Calculations on orthorhombic N4WZn3 (space group Pmn2_1, orthorhombic) with first-order quasi-harmonic phonons in HSE06 (with r2SCAN's k-mesh correction) yield a mean atomic volume at room temperature from the HSE06 hybrid functional with lattice vibrations included of 12.40 Å³/atom and a fraction of the positive contribution to thermal expansion canceled by modes with negative Grüneisen parameters at room temperature (HSE06) of 3 %.
Calculations on cubic CTa3V3 (space group Fd-3m, cubic) with first-order quasi-harmonic phonons in HSE06 (with r2SCAN's k-mesh correction) yield a mean atomic volume at room temperature from the HSE06 hybrid functional with lattice vibrations included of 14.25 Å³/atom and a fraction of the positive contribution to thermal expansion canceled by modes with negative Grüneisen parameters at room temperature (HSE06) of 0.00 %.
Calculations on BaY2Si3O10 (space group P21/m) with first-order quasi-harmonic phonons in HSE06 (with r2SCAN's k-mesh correction) yield a mean atomic volume at room temperature from the HSE06 hybrid functional with lattice vibrations included of 13.75 Å³/atom and a fraction of the positive contribution to thermal expansion canceled by modes with negative Grüneisen parameters at room temperature (HSE06) of 5 %. Experimentally, it has a volume of 13.51 Å³/atom (293 K, diffraction).
Calculations on triclinic B2MoO9Pr2 (space group P-1, triclinic) with first-order quasi-harmonic phonons in HSE06 (with r2SCAN's k-mesh correction) yield a mean atomic volume at room temperature from the HSE06 hybrid functional with lattice vibrations included of 13.16 Å³/atom and a fraction of the positive contribution to thermal expansion canceled by modes with negative Grüneisen parameters at room temperature (HSE06) of 1 %. As measured, it has a volume of 12.74 Å³/atom (291 K, diffraction).